First-principles data

Formula; Space group; Case; measured; Theory; Remark; Result
Pb₄SnS₄Se; Cm, no. 8; (010) facet, thickness t = 4.2 Å; -; r²SCAN+SOC; doubtful: it includes the strain energy of another functional's geometry; γ_surf 0.15 J/m2
post-perovskite MgSiO₃; -; Ru_Mg center, 1 out of 12; -; PBEsol; -; computed E_gap (HOMO-LUMO) 1.825 eV
ordered Sr₀.₂₅Ca₀.₇₅O; Pm3̄m, no. 221; Bi_Sr center, 1 out of 4; -; r2SCAN; doubtful: the moment doesn't fit the electron count, so bands are partly filled on this k-mesh; "net spin magnetization integrated over the cell 0.751 μB; largest local spin magnetic moment μ_spin 0.023 μB"
β-B₃Si; -; vanadium at the silicon position (site 1 of 2), 1 out of 8; undoped B3Si (Imma): band gap = 2.0 eV (diffuse reflectance); HSE06; -; "computed largest Eg near the Fermi energy 1.664 eV; computed E_gap (HOMO-LUMO) 1.664 eV; net spin magnetization integrated over the cell 1 μB; largest local spin magnetic moment μ_spin 0.914 μB"
ordered Ga₀.₇₅Al₀.₂₅P₀.₂₅Sb₀.₇₅; P3m1, no. 156; (112̄0) facet, thickness t = 4.2 Å; -; HSE06; -; "mean NN distance 2.489 Å; slab thickness between the outermost nuclei 2.838 Å; min. internuclear distance 2.299 Å"
Cd₅HgS₄Te₂; P1, no. 1; neutral V_S center (site 4 of 4), supercell size: 24 atoms, reference: pure elements; -; HSE06; -; E_f 1.56 eV
ordered In₀.₈Ga₀.₂Te₀.₆Se₀.₄; R3̄m, no. 166; (112̄0) facet, thickness t = 4.2 Å; -; r2SCAN; -; γ_surf 0.14 J/m2
HfTi2Se; Cmcm; -; -; HSE06; -; computed band gap Eg 0.00 eV
VSnS₂Se₂; P3̄m1, no. 164; Al_Sn center, 1 out of 4; -; rev-vdW-DF2; -; substitution energy -1.54 eV
Hf₃V₈Mo; Cm, no. 8; neutral Vac_V center (site 2 of 4), 36 atoms per supercell; -; r²SCAN+SOC; -; near-Fermi-level density of states (DOS, window half-width ≈ 0.4 eV) 1.323 states/eV per atom
Rb₂Ti₆O₁₃; C2/m, no. 12; neutral V_O center (site 3 of 7), 42 atoms per supercell; -; HSE06; -; "computed largest Eg near the Fermi energy 2.847 eV; computed E_gap (HOMO-LUMO) 0.906 eV; net spin magnetization integrated over the cell 2 μB; largest local spin magnetic moment μ_spin 0.522 μB"
CdBiS₂Cl; C2/m, no. 12; (010) facet, thickness t = 7.9 Å; -; HSE06; -; CBM depth below vacuum 3.83 eV
ordered NaInAs₀.₂₅P₀.₇₅; P1, no. 1; -; -; SevenNet-l3i5 (machine-learned potential); -; mean atomic volume 26.5 Å³ per atom
MoVS₃Se; P3m1, no. 156; neutral Vac_S center (site 3 of 6), supercell size: 36 atoms, reference: pure elements; -; rVV10; -; E_f 1.71 eV
Sc₂InN₃; Pmmm, no. 47; -; -; DD-PBE0; -; "computed largest Eg near the Fermi energy 1.491 eV; computed E_gap (HOMO-LUMO) 1.491 eV"
AlB₂N₃; Pm, no. 6; Sb_N center (site 4 of 6), 1 out of 36; -; r2SCAN; -; substitution energy 10.22 eV
MgGeO₃ ilmenite; -; Mn_Mg center, 1 out of 8; -; mTASK; -; "net spin magnetization integrated over the cell 5 μB; largest local spin magnetic moment μ_spin 4.648 μB"
Ti₂GaN; P6₃/mmc, no. 194; (101̄0) facet, thickness t = 10.3 Å; -; HSE06; -; WF 3.96 eV
Pt3SeTe5; P31m; -; -; r2SCAN; -; "lattice parameter a 6.926 Å; c 5.480 Å"
Nb₂BGe; P6₃/mmc, no. 194; neutral V_Ge center, 32 atoms per supercell; -; rMS-RPBEl; doubtful; near-Fermi-level density of states (DOS, window half-width ≈ 0.4 eV) 0.513 states/eV per atom
SrMoNiP₂; I4̄m2, no. 119; (100) facet, thickness t = 7.8 Å; -; HSE06; -; WF 3.95 eV
Co₂PtNi₃; Amm2, no. 38; (010) facet, thickness t = 5.1 Å; -; r2SCAN; -; total magnetic moment per atom 1.17 μB per atom
L12 TaCo₃; Pm3̄m, no. 221; -; -; HSE12s; -; near-Fermi-level density of states (DOS, window half-width ≈ 0.4 eV) 0.378 states/eV per atom
Y₂Ni₃; Cmce, no. 64; (110) facet, thickness t = 6.6 Å; -; HSE06; -; WF 3.25 eV